We ran DFT-PBEsol on triclinic MgPb₃Ga₄O₁₀ (#1) and found that its cell volume per atom is 14.6 Å3/atom.

Experiment gives InTaO4 (P2/c) a volume of 11.98 Å³/atom (diffraction). We ran MACE-MPA-0+D3(BJ) (machine-learned potential) on InTaO4 (F-43m) and found that its cell volume per atom is 29.8 Å3/atom.

We ran WC on monoclinic Cs₂Al₂As₂S (#12) (under 6 GPa pressure) and found that its cell volume per atom is 24.8 Å3/atom.

When trigonal In₂GaPBi₂ (#156) is calculated with DFT-PBEsol, the cell volume per atom is 31.5 Å3/atom.

We ran GFN1-xTB (tight binding) on trigonal W₃MoS₂Se₆ (#156) ((0001) biaxial strain, ε = -0.75%) (remark: doubtful: it relaxed to a cell whose proportions differ from the given one's by over 8%) and found that its cell volume per atom is 18.2 Å3/atom.

When CdSnSb2 (I-42d) (+1.2% biaxial strain in the (100) plane) is calculated with r2SCAN+rVV10, the cell volume per atom is 34.7 Å3/atom.

We ran LDA+U on ZnIn2O4 (R3m) and found that its cell volume per atom is 12.5 Å3/atom.

We ran DFT-HSE06 on barium monoferrite (BaFe₂S₄) and found that its cell volume per atom is 24.1 Å3/atom.